| crystal | symmetry | method | remark | result | measured |
|---|---|---|---|---|---|
| L12 Ni$_3$Al | - | LDA+SOC | - | density of states within about 0.2 eV of the Fermi level 1.048 states/eV per atom; largest spin moment on one atom 0.196 μB; largest orbital moment on one atom, in size 0.013 μB | ordered moment 0.075 μB (cubic Cu3Au type (L1_2), for Ni, magnetisation) |
| Sr$_3$MgAg$_2$ | No. 123 | PBEsol | - | density of states within about 0.2 eV of the Fermi level 0.900 states/eV per atom; shear modulus (Hill average) 15.07 GPa; Young's modulus (Hill average) 38.22 GPa; elastic constant C11 47.25 GPa; elastic constant C12 18.55 GPa; elastic constant C13 19.73 GPa | - |
| LiPd2Si | Fm-3m | HISS | - | density of states within about 0.2 eV of the Fermi level 0.312 states/eV per atom; mean Fermi velocity 10.20 10⁵ m/s | - |
| TiCo$_3$B | No. 221 | PBEsol | doubtful: the average over energy may be far from the value at the Fermi level itself, and can even change the other way | density of states within about 0.2 eV of the Fermi level 0.286 states/eV per atom | - |